Simulation summary

Compound & Space group & Case & Method & Remark & Calculated band gap [eV] & measured \\
\hline
cubic calcium titanium oxide & Pm-3m, #221 & - & PW91 & - & 1.87 & CaTiO3 (Pnma): band gap = 3.51 eV (powder, 295 K, UV-vis) \\
HZO & P-4m2, #115 & - & HSE06@PBE & - & 6.28 & - \\
VAl3 & I4/mmm & on the lattice of TiAl3 & LDA+SOC & - & 0.00 & - \\
Cd3HgTe4 & Cm, #8 & +1% biaxial strain in the (100) plane & HSE06@PBE & - & 0.89 & Cd0.75Hg0.25Te (alloy, F-43m): optical gap = 1.03 eV (film, electrodeposited, annealed at 300 C, optical absorption) \\
TaWSe3Te & P3m1, #156 & +2% uniaxial strain along [1-100] & LDA & - & 0.00 & - \\
In2Al2P3As & Pmm2, #25 & - & PBEsol & - & 1.21 & - \\
TaSi2C3 & P3m1, #156 & -2.4% biaxial strain in the (0001) plane, other dimensions held & optB88-vdW & - & 0.00 & - \\
CaCuO2 & P4/mmm & - & PW91+U & - & 0.00 & band gap = 1.5 eV \\
Sc5In2N7 & R-3m & - & PBE & - & 0.39 & - \\
W3MoS8 & P-6m2, #187 & - & HSE06@PBE & - & 1.41 & Mo0.25W0.75S2 (alloy, P63/mmc): band gap = 2.27 eV (1 layer, 300 K, scanning tunnelling spectroscopy) \\
CsK & Pm-3m & -2% biaxial strain in the (001) plane & LAK & - & 0.00 & - \\
tantalum dioxyfluoride & P42/mmc, #131 & -1.5% biaxial strain in the (001) plane & HSE06@PBE & - & 3.94 & unstrained TaO2F (Pm-3m): optical gap = 4.1 eV (powder, diffuse reflectance) \\
InGaS2 & - & 2D slab & PBE0@PBE & - & 3.52 & - \\
hcp gold & - & +1.6% biaxial strain in the (11-20) plane & PBE+D3 & - & 0.00 & unstrained Au (Fm-3m): band gap = 0 eV (a metal, no gap) \\
Cd3Sb2 & Pn-3m, #224 & - & HSE06 & doubtful: the k-points may have missed a band edge, or a crossing of bands & 0.30 & - \\
W2MoS6O3 & Cmmm, #65 & at 2 GPa & PBEsol & - & 0.00 & - \\